DFT results

Compound  Space group  System  experiment  Functional  Result
CdI₂  R3̄m  at 3 GPa  CdI2 (α) at ambient pressure: density 5.67 g/cm³  rev-vdW-DF2  a-axis length 4.139 Å; unit-cell edge length c 19.56 Å; D_calc 6.289 g/cm3; avg. NN distance rNN 2.957 Å; avg. NN distance at the Cd site (6 neighbors) 2.957 Å
SiO₂  I4̄m2  -  SiO2 (phase not stated): density 2.65 g/cm³ (crystalline)  DFT (PBEsol)  a-axis length 7.221 Å; unit-cell edge length c 12.17 Å; D_calc 1.572 g/cm3; avg. NN distance rNN 1.622 Å; shortest bond length from Si to its first coordination sphere 1.616 Å; largest Si–ligand distance in the first coordination shell 1.633 Å
Ge₂VSbTe₅  P3m1  -  -  rVV10  a-axis length 4.229 Å; unit-cell edge length c 16.97 Å; D_calc 6.038 g/cm3; avg. NN distance rNN 2.908 Å
CuP₂SbSe₆  P3̄1c  +0.8% biaxial strain in the (11-20) plane  -  PBE+D3(BJ)  a-axis length 6.500 Å; unit-cell edge length c 12.99 Å; D_calc 5.073 g/cm3; avg. NN distance rNN 2.326 Å; shortest bond length from Se to its first coordination sphere 2.215 Å; largest Se–ligand distance in the first coordination shell 2.217 Å
Bi₄TeSe₃  R3̄m  -1% biaxial strain in the (0001) plane  -  DFT (PBEsol)  a-axis length 4.569 Å; unit-cell edge length c 37.28 Å; D_calc 8.871 g/cm3; avg. NN distance rNN 3.040 Å; shortest bond length from Te to its first coordination sphere 3.178 Å; largest Te–ligand distance in the first coordination shell 3.178 Å
SnGe₃  P6₃mc  -  -  DFT (PBE)  a-axis length 4.229 Å; unit-cell edge length c 13.89 Å; D_calc 5.195 g/cm3; avg. NN distance rNN 2.540 Å
chalcopyrite MgSiN₂  -  -2.4% biaxial strain in the (001) plane  unstrained MgSiN2 (Pna21): density 3140 kg/m³, or 3.14 g/cm³ (ceramic, 300 K)  DFT (r2SCAN)  a-axis length 4.477 Å; unit-cell edge length c 8.294 Å; D_calc 3.212 g/cm3; avg. NN distance rNN 1.825 Å; shortest bond length from Si to its first coordination sphere 1.746 Å; largest Si–ligand distance in the first coordination shell 1.746 Å
Ag₂BaO₂  I4₁/amd  +0.5% biaxial strain in the (110) plane  -  DFT (PBEsol)  a-axis length 5.813 Å; unit-cell edge length c 10.82 Å; D_calc 6.995 g/cm3; avg. NN distance rNN 2.167 Å; shortest bond length from Ag to its first coordination sphere 2.058 Å; largest Ag–ligand distance in the first coordination shell 2.058 Å
Si₃C₂Ge  Cm  -  -  DFT (PBEsol)  a-axis length 14.54 Å; cell parameter along the b axis 3.133 Å; unit-cell edge length c 7.005 Å; D_calc 3.860 g/cm3; avg. NN distance rNN 1.976 Å; β (conventional cell) 102.8 deg
beta-Zr₂N₂S  -  -3% uniaxial strain along [1-100]  unstrained Zr2N2S (P63/mmc): a = 3.602, c = 12.817 Å (powder, diffraction)  DFT-LDA  a-axis length 3.505 Å; unit-cell edge length c 12.70 Å; D_calc 5.830 g/cm3; avg. NN distance rNN 2.211 Å; shortest bond length from Zr to its first coordination sphere 2.082 Å; largest Zr–ligand distance in the first coordination shell 2.173 Å
TaNbAs2  Imm2  +0.8% biaxial strain in the (100) plane  -  DFT (r2SCAN)  a-axis length 3.418 Å; cell parameter along the b axis 3.486 Å; unit-cell edge length c 11.85 Å; D_calc 9.971 g/cm3; avg. NN distance rNN 2.626 Å; shortest bond length from As to its first coordination sphere 2.624 Å
Ga₄InAs₅  I4̄m2  -  -  DFT (PBEsol)  a-axis length 4.061 Å; unit-cell edge length c 28.80 Å; D_calc 5.371 g/cm3; avg. NN distance rNN 2.475 Å